DFT results

When EuSrVO4 [I4mm] (+2% uniaxial strain along [100]) is calculated with PBEsol, the lattice parameter c is 12.32 Å, the mass density is 6.582 g/cm3, the mean NN distance is 2.066 Å, the smallest first-neighbour distance of vanadium is 1.883 Å, the distance from vanadium to the furthest atom in its first coordination sphere is 2.026 Å and the average transverse strain is -0.492 %. When AlInGa2O6 [P-3m1] (+0.75% biaxial strain in the (10-10) plane) is calculated with PBE, the lattice parameter c is 12.19 Å, the mass density is 5.642 g/cm3, the mean NN distance is 1.984 Å, the smallest first-neighbour distance of gallium is 1.871 Å, the distance from gallium to the furthest atom in its first coordination sphere is 2.032 Å and the out-of-plane strain ε$_{⊥}$ for the (10$\bar{1}$0) orientation is -0.784 %. When 10H-zinc(II) sulfide (-0.8% biaxial strain in the (10-10) plane) is calculated with PBEsol, the lattice parameter c is 30.70 Å, the mass density is 4.246 g/cm3, the mean NN distance is 2.311 Å, the smallest first-neighbour distance of zinc is 2.309 Å, the distance from zinc to the furthest atom in its first coordination sphere is 2.319 Å and the out-of-plane strain ε$_{⊥}$ for the (10$\bar{1}$0) orientation is 0.693 %. Experimentally, unstrained ZnS (wurtzite 10H, P63mc) has a = 3.824, c = 31.2 Å. Experimentally, unstrained ZnS (α, P63mc) has a density of 3.98 g/cm³ (300 K). When trigonal AlGa$_{2}$N$_{3}$ [P3m1, no. 156] (-1.2% biaxial strain in the (10-10) plane) is calculated with PBE, the lattice parameter c is 15.33 Å, the mass density is 5.154 g/cm3, the mean NN distance is 1.924 Å, the smallest first-neighbour distance of gallium is 1.942 Å, the distance from gallium to the furthest atom in its first coordination sphere is 1.969 Å and the out-of-plane strain ε$_{⊥}$ for the (10$\bar{1}$0) orientation is 0.730 %. We ran PBE on wurtzite InSb [P63mc] (+1.2% biaxial strain in the (11-20) plane) and found that its lattice parameter c is 7.761 Å, its mass density is 5.358 g/cm3, its mean NN distance is 2.869 Å, its smallest first-neighbour distance of antimony is 2.869 Å, its distance from antimony to the furthest atom in its first coordination sphere is 2.893 Å and its out-of-plane strain ε$_{⊥}$ for the (11$\bar{2}$0) orientation is -0.811 %. In experiments on InSb (P63mc), a = 4.571, c = 7.522 Å (nanostructure, X-ray diffraction). In experiments on unstrained InSb (cubic -43m, F-43m), the density is 5770 kg/m³. We ran PBEsol on AuBSi [P63/mmc] (remark: doubtful) and found that its lattice parameter c is 7.941 Å. We ran PBEsol on hexagonal Fe$_{2}$BaS$_{4}$ [P6$_{3}$22, no. 182] (+1% uniaxial strain along [11-20]) and found that its lattice parameter c is 10.96 Å, its mass density is 3.629 g/cm3, its mean NN distance is 2.323 Å, its smallest first-neighbour distance of barium is 3.309 Å, its distance from barium to the furthest atom in its first coordination sphere is 3.492 Å and its average transverse strain is -0.300 %. When hexagonal CuC$_{6}$ [P6/mmm, no. 191] is calculated with PBEsol (remark: doubtful), the lattice parameter c is 3.824 Å.